Fe2CoCu in Cmmm was studied in TPSS, where its electronic density of states near the Fermi level (within about 0.2 eV) equals 0.742 states/eV per atom, its Fermi velocity averaged over the Fermi surface equals 3.262 10⁵ m/s, its DOS spin polarization near EF equals -42.88 % and its largest on-site spin moment equals 2.528 μB.
Pd4GeSi3 in Pm was studied in GGA-PBE, where its electronic density of states near the Fermi level (within about 0.2 eV) equals 0.261 states/eV per atom.
Si3C2Ge in I-4m2 (-3% biaxial strain in the (001) plane) was studied in vdW-DF-cx, where its electronic density of states near the Fermi level (within about 0.2 eV) equals 0.223 states/eV per atom.
Within LAK, CuZnSe2 in R3m (-1% biaxial strain in the (0001) plane) is found to have an electronic density of states near the Fermi level (within about 0.2 eV) of 0.470 states/eV per atom and a Fermi velocity averaged over the Fermi surface of 4.421 10⁵ m/s.
YBaCuFeO5 in P4mm (+1.5% uniaxial strain along [001]) was studied in DFT-LDA (remark: doubtful), where its electronic density of states near the Fermi level (within about 0.2 eV) equals 0.396 states/eV per atom.
Within DFT-LDA, ordered In0.5Ga0.5P0.5Sb0.5 in R3m ([0001]–[1-100] shear strain: +6.75%) is found to have an electronic density of states near the Fermi level (within about 0.2 eV) of 0.140 states/eV per atom, an E(ε) − E(0) of 9.112 meV atom⁻¹ and a shearing stress of 1.575 GPa.
LaMnSi2 in Cmcm ((100) plane strained biaxially by -2%) was studied in GGA-PBEsol, where its electronic density of states near the Fermi level (within about 0.2 eV) equals 0.465 states/eV per atom, its DOS spin polarization near EF equals -24.01 %, its largest on-site spin moment equals 1.783 μB, its E(ε) − E(0) equals 9.342 meV atom⁻¹ and its mean in-plane stress σ∥ (positive = tensile) equals -4.169 GPa. In the lab, unstrained LaMnSi2 (Cmcm) shows an ordered moment of 2.07 μB (for Mn, 2 K, neutron powder diffraction).
NiNbS4 in P-6m2 was studied in PBE+D3(BJ), where its electronic density of states near the Fermi level (within about 0.2 eV) equals 0.543 states/eV per atom.
Within DFT-LDA, Re3Rh5 in Pmm2 is found to have an electronic density of states near the Fermi level (within about 0.2 eV) of 0.913 states/eV per atom.
CoCu3In4 in P3m1 was studied in GGA-PBEsol, where its electronic density of states near the Fermi level (within about 0.2 eV) equals 0.715 states/eV per atom, its DOS spin polarization near EF equals -44.93 % and its largest on-site spin moment equals 1.275 μB.
Within DFT-LDA, a 2D slab of ZrSeTe is found to have an electronic density of states near the Fermi level (within about 0.2 eV) of 0.257 states/eV per atom.
Within GGA-PBE, Nb4VN5 in R-3m is found to have an electronic density of states near the Fermi level (within about 0.2 eV) of 0.587 states/eV per atom.
VWO5 in I4mm (using the IrWO5 cell parameters) was studied in LAK, where its electronic density of states near the Fermi level (within about 0.2 eV) equals 0.351 states/eV per atom.
CoAg in P-6m2 was studied in GGA-PBEsol, where its electronic density of states near the Fermi level (within about 0.2 eV) equals 1.181 states/eV per atom, its Fermi velocity averaged over the Fermi surface equals 2.987 10⁵ m/s, its DOS spin polarization near EF equals -74.39 % and its largest on-site spin moment equals 1.805 μB.
Within rev-vdW-DF2, Fe2AsBr in P-6m2 (at 15 GPa) is found to have an electronic density of states near the Fermi level (within about 0.2 eV) of 0.859 states/eV per atom, a Fermi velocity averaged over the Fermi surface of 1.540 10⁵ m/s, a DOS spin polarization near EF of -47.47 % and a largest on-site spin moment of 1.114 μB.
AgZn5AlSn in R3m was studied in PBE+D3(BJ), where its electronic density of states near the Fermi level (within about 0.2 eV) equals 0.325 states/eV per atom.
InVP2Cl2 in P-6m2 was studied in SCAN, where its electronic density of states near the Fermi level (within about 0.2 eV) equals 0.706 states/eV per atom.
Within GGA-PBEsol, HfTiNb2N4 in P2/m (+2% uniaxial strain along [010]) is found to have an electronic density of states near the Fermi level (within about 0.2 eV) of 0.399 states/eV per atom, an E(ε) − E(0) of 4.616 meV atom⁻¹ and a tension-positive uniaxial stress of 7.392 GPa.
Within LDA+SOC, WC-type NbN in P-6m2 (+1% biaxial strain in the (0001) plane) is found to have an electronic density of states near the Fermi level (within about 0.2 eV) of 0.129 states/eV per atom.
Ni5Au3 in I4/mmm (under biaxial strain of -3% in the (110) plane, other dimensions fixed) was studied in GGA-PBE, where its electronic density of states near the Fermi level (within about 0.2 eV) equals 1.419 states/eV per atom, its DOS spin polarization near EF equals -70.03 %, its largest on-site spin moment equals 0.526 μB, its E(ε) − E(0) equals 31.09 meV atom⁻¹ and its mean in-plane stress σ∥ (positive = tensile) equals -13.15 GPa.
Within DFT-LDA, BeHg2SiC2 in P-6m2 is found to have an electronic density of states near the Fermi level (within about 0.2 eV) of 0.365 states/eV per atom.
Within GGA-PBE, Zn3SeTe2 in P-3m1 is found to have an electronic density of states near the Fermi level (within about 0.2 eV) of 0.393 states/eV per atom.
Within DFT-LDA, PtCu3Sn4 in P2/m ((010) plane strained biaxially by -2%) (remark: doubtful) is found to have an electronic density of states near the Fermi level (within about 0.2 eV) of 0.311 states/eV per atom and an E(ε) − E(0) of 7.152 meV atom⁻¹.
Within GGA-PBEsol, Ni3Pt in P-6m2 (on the lattice of Ni3Fe) is found to have an electronic density of states near the Fermi level (within about 0.2 eV) of 1.823 states/eV per atom, a Fermi velocity averaged over the Fermi surface of 2.258 10⁵ m/s, a DOS spin polarization near EF of -79.65 % and a largest on-site spin moment of 0.732 μB.
Within GGA-PBEsol, hexagonal diamond Sn (remark: doubtful) is found to have an electronic density of states near the Fermi level (within about 0.2 eV) of 0.049 states/eV per atom.
LuPtSn in P-62m (+2% biaxial strain in the (0001) plane) was studied in SCAN, where its electronic density of states near the Fermi level (within about 0.2 eV) equals 0.317 states/eV per atom.
TaC in P-6m2 (using the TaN cell parameters) was studied in PW91, where its electronic density of states near the Fermi level (within about 0.2 eV) equals 0.714 states/eV per atom and its Fermi velocity averaged over the Fermi surface equals 4.172 10⁵ m/s.
In2SbBi in P4mm ((110) plane strained biaxially by +2.4%) was studied in revPBE+D3(BJ) (remark: doubtful), where its electronic density of states near the Fermi level (within about 0.2 eV) equals 0.313 states/eV per atom.
MgHfSc2 in Pmm2 (at p = 8 GPa) was studied in GGA-PBEsol, where its electronic density of states near the Fermi level (within about 0.2 eV) equals 1.279 states/eV per atom.
PtNi2 in Immm (under uniaxial strain of -2% in the [100] direction) was studied in optB86b-vdW, where its electronic density of states near the Fermi level (within about 0.2 eV) equals 1.527 states/eV per atom, its Fermi velocity averaged over the Fermi surface equals 2.674 10⁵ m/s, its DOS spin polarization near EF equals -66.76 % and its largest on-site spin moment equals 0.664 μB.
CoNi2Si6 in P-3m1 (under biaxial strain of +1.5% in the (0001) plane, other dimensions fixed) was studied in TPSS, where its electronic density of states near the Fermi level (within about 0.2 eV) equals 0.212 states/eV per atom.
Within r²SCAN, MoCu3 in P-6m2 is found to have an electronic density of states near the Fermi level (within about 0.2 eV) of 0.610 states/eV per atom and a Fermi velocity averaged over the Fermi surface of 5.326 10⁵ m/s.